Simulation summary

r²SCAN predicts that AuCu4 in I4/m has a lattice constant a of 5.881 Å, a lattice constant c of 3.683 Å, a density of 11.76 g/cm³ and a mean distance to the nearest neighbour of 2.551 Å.
Experimentally, CuInS2 (chalcopyrite, I-42d) at ambient pressure has a = 5.528, c = 11.08 Å (298 K). Experimentally, CuInS2 (roquesite, I-42d) at ambient pressure has a density of 4.74 g/cm³ (X-ray density). r²SCAN gives chalcopyrite CuInS2 (under 1.5 GPa pressure) a lattice constant a of 5.484 Å, a lattice constant c of 11.06 Å, a density of 4.841 g/cm³, a mean distance to the nearest neighbour of 2.339 Å, a shortest distance from Cu to its first shell of neighbours of 2.293 Å and a longest distance from Cu to its first shell of neighbours of 2.293 Å.
r²SCAN gives Cs2KInBr4 in P2/m a lattice constant a of 8.528 Å, a lattice constant b of 4.914 Å, a lattice constant c of 8.535 Å, a density of 3.637 g/cm³, a mean distance to the nearest neighbour of 3.417 Å and a β of the conventional cell of 109.3 °.
r²SCAN predicts that NbNiCu2 in Pmmn has a lattice constant a of 4.295 Å, a lattice constant b of 5.241 Å, a lattice constant c of 4.545 Å, a density of 9.045 g/cm³ and a mean distance to the nearest neighbour of 2.530 Å.
HSE predicts that MgCd2S2Se in Imm2 (under 1 GPa pressure) has a lattice constant a of 4.151 Å, a lattice constant b of 4.162 Å, a lattice constant c of 17.53 Å, a density of 4.300 g/cm³, a mean distance to the nearest neighbour of 2.512 Å and a shortest distance from Cd to its first shell of neighbours of 2.535 Å.
r²SCAN predicts that SrNbO3 in Imma has a lattice constant a of 5.695 Å, a lattice constant b of 8.043 Å, a lattice constant c of 5.719 Å, a density of 5.795 g/cm³ and a mean distance to the nearest neighbour of 2.146 Å.
r²SCAN gives KHBr2 in P63/mmc a lattice constant a of 5.110 Å, a lattice constant c of 12.87 Å, a density of 2.281 g/cm³, a mean distance to the nearest neighbour of 2.103 Å and a mean distance from Br to its nearest neighbour of 1.698 Å.
r²SCAN gives TiRhCuGa in F-43m (ε_biax = +2.4% in the (111) plane) a lattice constant a of 6.105 Å, a density of 8.303 g/cm³, a mean distance to the nearest neighbour of 2.546 Å, a shortest distance from Ga to its first shell of neighbours of 2.528 Å, a longest distance from Ga to its first shell of neighbours of 2.681 Å and a strain normal to the (111) plane of -1.806 %.
HSE predicts that Fr2CuAgO4 in Amm2 (uniaxial strain ∥ [100]: +1%) has a lattice constant a of 5.759 Å, a lattice constant b of 5.507 Å, a lattice constant c of 12.44 Å, a density of 5.734 g/cm³, a mean distance to the nearest neighbour of 2.144 Å and a shortest distance from O to its first shell of neighbours of 1.828 Å.
r²SCAN predicts that ordered Hf2In0.5Ga0.5 in C2/m has a lattice constant a of 10.71 Å, a lattice constant b of 3.246 Å, a lattice constant c of 7.647 Å, a density of 12.01 g/cm³, a mean distance to the nearest neighbour of 2.943 Å and a β of the conventional cell of 110.8 °.
Experimentally, Ca2H3Br (P-3m1) has a = 3.914, c = 6.97 Å (cell quoted from ICSD entry 420928). r²SCAN gives Ca2H3Br in P-3m1 a lattice constant a of 3.893 Å, a lattice constant c of 6.855 Å, a density of 3.009 g/cm³, a mean distance to the nearest neighbour of 2.439 Å and a mean distance from Br to its 14 nearest neighbours of 3.237 Å.
r²SCAN predicts that Sr3TiAl2O9 in P-3m1 (-0.5% biaxial strain in the (0001) plane) has a lattice constant a of 5.392 Å, a lattice constant c of 6.668 Å, a density of 5.031 g/cm³, a mean distance to the nearest neighbour of 2.060 Å, a shortest distance from Al to its first shell of neighbours of 1.894 Å and a longest distance from Al to its first shell of neighbours of 1.899 Å.
HSE gives Ga3AlBP5 in R3m (-2.25% uniaxial strain along [11-20]) a lattice constant a of 3.738 Å, a lattice constant c of 46.41 Å, a density of 3.619 g/cm³, a mean distance to the nearest neighbour of 2.230 Å, a shortest distance from Ga to its first shell of neighbours of 2.307 Å and a longest distance from Ga to its first shell of neighbours of 2.358 Å.
HSE predicts that ScInSe2 in P6_3/mmc (ε_biax = +1% in the (0001) plane) has a lattice constant a of 3.944 Å, a lattice constant c of 15.36 Å, a density of 5.100 g/cm³, a mean distance to the nearest neighbour of 2.863 Å, a shortest distance from Sc to its first shell of neighbours of 2.731 Å and a longest distance from Sc to its first shell of neighbours of 2.731 Å.
GGA-PBEsol gives Pt2Ni2CuRu3 in Fmmm (ε_biax = +2% in the (001) plane) a lattice constant a of 7.446 Å, a lattice constant b of 7.528 Å, a lattice constant c of 7.482 Å, a density of 13.85 g/cm³, a mean distance to the nearest neighbour of 2.639 Å and a shortest distance from Ru to its first shell of neighbours of 2.639 Å.
In experiments on ZnCu (Pm-3m), a = 2.94 Å (β-brass, CsCl type, 298 K) and the density is 8.32 g/cm³ (zhanghengite, calculated from X-ray cell). r²SCAN predicts that β-brass (ZnCu) has a lattice constant a of 2.918 Å, a density of 8.613 g/cm³, a mean distance to the nearest neighbour of 2.527 Å and a mean distance from Zn to its 8 nearest neighbours of 2.527 Å.
HSE gives Cd4HgS2Se3 in R3m a lattice constant a of 4.275 Å, a lattice constant c of 52.39 Å, a density of 5.714 g/cm³ and a mean distance to the nearest neighbour of 2.595 Å.
r²SCAN gives AlBP2 in Pmn2_1 a lattice constant a of 3.470 Å, a lattice constant b of 6.316 Å, a lattice constant c of 5.733 Å, a density of 2.636 g/cm³, a mean distance to the nearest neighbour of 2.075 Å and a shortest distance from P to its first shell of neighbours of 1.974 Å.
r²SCAN gives Tl2ZrCl4IBr in Cm (ε_biax = +3% in the (001) plane) a lattice constant a of 13.56 Å, a lattice constant b of 7.398 Å, a lattice constant c of 7.249 Å, a density of 4.721 g/cm³, a mean distance to the nearest neighbour of 2.735 Å and a shortest distance from Cl to its first shell of neighbours of 2.468 Å.
GGA-PBEsol gives LaCu2Ga3 in P6/mmm a lattice constant a of 5.362 Å, a lattice constant c of 4.071 Å, a density of 7.784 g/cm³ and a mean distance to the nearest neighbour of 2.647 Å.
r²SCAN gives PbCdSn2Se4 in P2/m (uniaxial strain ∥ [100]: +0.75%) a lattice constant a of 7.356 Å, a lattice constant b of 4.228 Å, a lattice constant c of 7.327 Å, a density of 6.750 g/cm³, a mean distance to the nearest neighbour of 2.962 Å and a shortest distance from Sn to its first shell of neighbours of 2.960 Å.
r²SCAN predicts that ordered Zn0.5Cd0.5SnPAs in C2 has a lattice constant a of 8.296 Å, a lattice constant b of 11.73 Å, a lattice constant c of 5.860 Å, a density of 5.133 g/cm³, a mean distance to the nearest neighbour of 2.475 Å and a β of the conventional cell of 134.6 °.
r²SCAN gives ordered In0.5Ga0.5P0.5Sb0.5 in Pmm2 a lattice constant a of 4.206 Å, a lattice constant b of 4.266 Å, a lattice constant c of 6.057 Å, a density of 5.153 g/cm³, a mean distance to the nearest neighbour of 2.530 Å and a shortest distance from Ga to its first shell of neighbours of 2.456 Å.
In the lab, SrAgAs (P63/mmc) shows a = 4.528, c = 8.294 Å (powder XRD). r²SCAN predicts that SrAgAs in P6_3/mmc has a lattice constant a of 4.536 Å, a lattice constant c of 8.398 Å, a density of 6.000 g/cm³ and a mean distance to the nearest neighbour of 2.865 Å.
r²SCAN gives Rb3K3Hg3Te2Se in Imm2 a lattice constant a of 5.878 Å, a lattice constant b of 17.68 Å, a lattice constant c of 8.377 Å, a density of 4.995 g/cm³, a mean distance to the nearest neighbour of 3.528 Å and a shortest distance from Rb to its first shell of neighbours of 3.462 Å.
r²SCAN predicts that GaAlBAs3 in P3m1 (+1.5% biaxial strain in the (0001) plane) has a lattice constant a of 3.865 Å, a lattice constant c of 9.409 Å, a density of 4.532 g/cm³, a mean distance to the nearest neighbour of 2.283 Å, a shortest distance from As to its first shell of neighbours of 2.079 Å and a longest distance from As to its first shell of neighbours of 2.443 Å.
In the lab, Ti2O (P-3m1) shows a = 2.959 Å (anti-CdI2 type, 298 K) and a density of 5 g/cm³ (hexagonal, X-ray density). r²SCAN predicts that anti-CdI2-type Ti2O has a lattice constant a of 2.953 Å, a lattice constant c of 4.810 Å, a density of 5.109 g/cm³, a mean distance to the nearest neighbour of 2.139 Å, a shortest distance from O to its first shell of neighbours of 2.139 Å and a longest distance from O to its first shell of neighbours of 2.139 Å.
HSE predicts that Cd3In2GaP3Se3 in Cm (+1.6% biaxial strain in the (010) plane) has a lattice constant a of 7.323 Å, a lattice constant b of 12.35 Å, a lattice constant c of 7.485 Å, a density of 5.016 g/cm³, a mean distance to the nearest neighbour of 2.527 Å and a shortest distance from P to its first shell of neighbours of 2.398 Å.
r²SCAN predicts that ordered Si0.5Ge0.5 in Fmmm has a lattice constant a of 3.916 Å, a lattice constant b of 9.496 Å, a lattice constant c of 9.708 Å, a density of 3.706 g/cm³, a mean distance to the nearest neighbour of 2.390 Å and a shortest distance from Si to its first shell of neighbours of 2.354 Å.
Experiment gives LiKSO4 (P63) a density of 2.393 g/cm³ (293 K). r²SCAN predicts that LiKSO4 in I-4 has a lattice constant a of 5.401 Å, a lattice constant c of 7.560 Å, a density of 2.140 g/cm³ and a mean distance to the nearest neighbour of 1.725 Å.
r²SCAN predicts that HfTiRuPtSb2 in Cc (uniaxial strain ∥ [010]: +1.6%) has a lattice constant a of 8.788 Å, a lattice constant b of 8.963 Å, a lattice constant c of 7.577 Å, a density of 10.44 g/cm³, a mean distance to the nearest neighbour of 2.657 Å and a shortest distance from Ti to its first shell of neighbours of 2.623 Å.
Experimentally, CoAs2 (P21/c) has a = 5.911, b = 5.868, c = 5.959 Å (powder, on the paper's own axes). Experimentally, unstrained CoAs2 (deformed marcasite, P21/c) has a density of 7.479 g/cm³ (299 K). r²SCAN predicts that CoAs2 in P21/c (+0.5% uniaxial strain along [010]) has a lattice constant a of 5.883 Å, a lattice constant b of 5.875 Å, a lattice constant c of 5.933 Å, a density of 7.510 g/cm³, a mean distance to the nearest neighbour of 2.330 Å and a shortest distance from Co to its first shell of neighbours of 2.302 Å.